DFT results

CsAgBr2 (P4/mmm, tetragonal)
functional: DFT (LDA)
mean atomic volume: 33 Å^3/atom
lab value: CsAgBr2 (Cmcm): volume 33.86 Å³/atom (diffraction)

LaAgZnAs2 (P3m1, trigonal)
functional: DFT (LDA)
mean atomic volume: 21 Å^3/atom

Zn3S2Se (P63mc, hexagonal)
functional: BEEF-vdW
mean atomic volume: 22 Å^3/atom

K2PbCl6 (P-3m1, trigonal)
functional: PET-OMat-S (machine-learned potential)
mean atomic volume: 33 Å^3/atom

Pd7Cd (Fm-3m, cubic)
functional: HISS
mean atomic volume: 15 Å^3/atom

delta1-MoN
functional: hybrid DFT (HSE06)
mean atomic volume: 10 Å^3/atom
lab value: MoN (P63mc): volume 10.01 Å³/atom (diffraction)

rutile VO2 (P42/mnm)
functional: vdW-DF-cx
mean atomic volume: 10 Å^3/atom
lab value: volume 9.77 Å³/atom (diffraction)

HgAl4Sb4S (R3m, rhombohedral)
functional: hybrid DFT (HSE06)
mean atomic volume: 29 Å^3/atom